LDA predicts that LuSi2NbO8 [I-4] has a calculated largest eigenvalue gap in the neighborhood of the Fermi level of 2.741 eV and a calculated gap between the highest occupied and lowest unoccupied levels of 2.741 eV.
PBEsol gives nitrogen replacing oxygen (site 1 of 2) in Nb4O5 [P42/nmc] (5% N) a density of states within about 0.4 eV of the Fermi energy of 0.341 states/eV per atom.
r2SCAN gives Pb2HgO2Cl2 [C2/m] a minimum interatomic distance of 2.057 angstrom.
r2SCAN gives tin replacing iron in FeIr3 [Pm-3m] (1 in 8) (remark: doubtful) a density of states within about 0.4 eV of the Fermi energy of 0.866 states/eV per atom, a total spin magnetic moment of the cell of 25.79 μB and a maximum site-projected spin moment of 3.287 μB.
GAM gives a neutral ruthenium antisite on the tin site in ordered RuGe0.5Sn0.5 [P4/mmm] (32-atom cell) a density of states within about 0.4 eV of the Fermi energy of 0.495 states/eV per atom.
r2SCAN+SOC gives the (001) surface of VW [P4/nmm] (12.2 Å film) a density of states within about 0.2 eV of the Fermi energy of 1.092 states/eV per atom.
PBEsol predicts that the (11-20) facet of LiMgH3 [R-3] (5.0 Å film) has an E_vac − E_VBM of 4.9 eV.
As measured, bulk PbHfO3 (perovskite, Pbam) has a band gap of 3.4 eV (optical measurement). HISS gives the (10-11) surface of PbHfO3 [R-3] (13.9 Å film) a calculated bandgap energy of 3.9 eV.
rVV10 gives tantalum replacing zirconium (site 1 of 2) in ordered Hf0.6Zr0.4Se1.2Te0.8 [P3m1] (1 in 6) a density of states within about 0.4 eV of the Fermi energy of 0.303 states/eV per atom.
PET-OMAD-S (machine-learned potential) gives the (110) facet of ordered InAs0.5Sb0.5 [I-42d] (8.9 Å film) an E_surf of 0.5 J m-2.
B3LYP gives antimony replacing selenium (next to 2 Cd and 2 Mg) in MgCd2SeTe2 [P1] (1 in 6) (remark: doubtful) a calculated largest eigenvalue gap in the neighborhood of the Fermi level of 0.876 eV.
BLYP gives nickel replacing molybdenum (site 2 of 2) in β-magnesium molybdate [C2/m] (1 in 4) (remark: doubtful: it includes the strain energy of another functional's geometry) a substitutional energy of 9.6 eV.
HSE06+D3(BJ) gives a neutral Hf vacancy (site 1 of 4) in Hf4ZrS9Te [P3m1] (45-atom cell) a density of states within about 0.4 eV of the Fermi energy of 0.038 states/eV per atom.
HSE06 gives the (101) facet of TiBi2 [I4/mcm] (11.2 Å film) a density of states within about 0.2 eV of the Fermi energy of 0.494 states/eV per atom.
PBEsol gives the (100) facet of SrRh2As2 [P21/c] (8.4 Å film) an E_surf of 0.9 J m-2.
PBEsol gives the (11-20) facet of MgCuAs [P3m1] (6.2 Å film) an E_surf of 0.8 J m-2.
HSE06 gives hydrogen replacing oxygen (site 2 of 3) in K6Fe2O5 [Cm] (1 in 10) a lattice parameter a of 6.997 angstrom, a lattice constant b of 11.37 angstrom, a length of lattice vector c of 6.696 angstrom, a mean shortest interatomic distance from the doping site of 1.940 angstrom and a change in average atomic volume of 0.588 %.
r2SCAN+D3(BJ) predicts that V3C [Pmmn] has an enthalpy of formation of -0.4 eV/atom.
HSE06 predicts that hafnium replacing uranium in UWB4 [Cmmm] (1 in 4) (remark: doubtful) has a total spin magnetic moment of the cell of 5.142 μB.
HSE03 predicts that Nb4GeC2Sb [P-6m2] has a density of states within about 0.4 eV of the Fermi energy of 0.396 states/eV per atom.
HSE06 gives the (001) surface of MoPd12 [Im-3] (3.7 Å film) a work function Φ of 4.6 eV.
HSE06+D3 predicts that chlorine replacing selenium (3-fold site) in As2SSe2 [C2/m] (1 in 12) has a lattice constant b of 3.625 angstrom, a length of lattice vector c of 9.525 angstrom, a ⟨d⟩ from the doped site to its 3 NNs of 3.031 angstrom and a change in average atomic volume of 1.080 %.
r2SCAN gives Mg2MnNi3 [P63/mmc] a lattice parameter a of 4.914 angstrom and a length of lattice vector c of 7.749 angstrom.
r2SCAN predicts that phosphorus replacing antimony in Sr3BSbO3 [P63/mmc] (1 in 6) has a lattice parameter a of 5.330 angstrom, a length of lattice vector c of 13.53 angstrom, a ⟨d⟩ from the doped site to its 8 NNs of 3.329 angstrom and a change in average atomic volume of -1.556 %.
LDA gives ordered Ag5ZnAs0.5P0.5 [I4/mmm] a density of states within about 0.4 eV of the Fermi energy of 0.324 states/eV per atom.
r2SCAN predicts that P substituting for Te (next to 6 Ge) in SnGe3STe3 [Pm] (1 in 12) has a lattice parameter a of 4.492 angstrom, a lattice constant b of 8.158 angstrom, a length of lattice vector c of 6.032 angstrom, a ⟨d⟩ from the doped site to its 6 NNs of 2.904 angstrom and a change in average atomic volume of -2.079 %.
PET-OMAD-S (machine-learned potential) gives a neutral vacancy on the yttrium sublattice in YAu2GaAl [P4/nmm] (30-atom cell, from the pure elements) an energy of formation of 3.7 eV.
LDA predicts that tantalum replacing zirconium in ZrMoS2Te2 [Cm] (25% Ta) has a density of states within about 0.4 eV of the Fermi energy of 0.642 states/eV per atom.
PBEsol predicts that a neutral vacancy on the thallium sublattice (site 2 of 2) in FrTl2In [P21/m] (32-atom cell, from the pure elements) has an energy of formation of 0.4 eV.
WC gives arsenic replacing tungsten in wolframite-type nickel(II) tungstate (25% As) (remark: not the ground state) a total spin magnetic moment of the cell of 7.015 μB and a maximum site-projected spin moment of 1.517 μB.
PBEsol gives RuRhAlSi [F-43m] an elastic stiffness c44 of 95.31 GPa, a ν_VRH of 0.316, a polycrystalline longitudinal sound velocity of 6.667 km/s, a transverse acoustic velocity v_T in polycrystalline form of 3.460 km/s and a Debye temperature from elastic wave velocities of 494.4 K.
MACE-MPA-0+D3(BJ) (machine-learned potential) gives the (110) facet of double perovskite barium holmium niobate (8.9 Å film) an E_surf of 1.6 J m-2.